We ran PET-MAD-S 1.6 (machine-learned potential) on Sr2Ag3GaSn4 (P-4m2) and found that its volume is 25 Å³/atom.
When In3Se (Imm2) is calculated with PET-OMAD-S (machine-learned potential), the volume is 26 Å³/atom.
When C8H20Cu2I2N4S4 (P-1) is calculated with HSE06+D3, the volume is 12 Å³/atom. Experimentally, C8H20Cu2I2N4S4 (P-1) has a volume of 12.75 Å³/atom (296 K, diffraction).
When Cr3CP (Cmcm) (FM spin arrangement) is calculated with DFT-PBEsol, the volume is 10 Å³/atom.
We ran PET-OMat-S (machine-learned potential) on Co2RhNi2Al5 (Amm2) (-0.5% biaxial strain in the (010) plane) and found that its volume is 12 Å³/atom.
When KFeSe2 (C2/c) is calculated with DFT (r2SCAN), the volume is 28 Å³/atom.
When ZrPdCoSi2 (F222) (I-4m2 configuration) is calculated with DFT (r2SCAN), the volume is 15 Å³/atom.
We ran SevenNet-0 (machine-learned potential) on Eu2CN2O2 (P-3m1) and found that its volume is 15 Å³/atom.
When Ni6Pd2Pt (C2/m) is calculated with EAM (force field), the volume is 12 Å³/atom.
We ran DFT-PBEsol on Zr3Ca4O10 (I4/mmm) and found that its volume is 14 Å³/atom.
We ran rev-vdW-DF2 on W3SSe5 (Cm) and found that its volume is 20 Å³/atom.
When Ga3In2P5 (Cm) is calculated with GFN1-xTB (tight binding), the volume is 24 Å³/atom.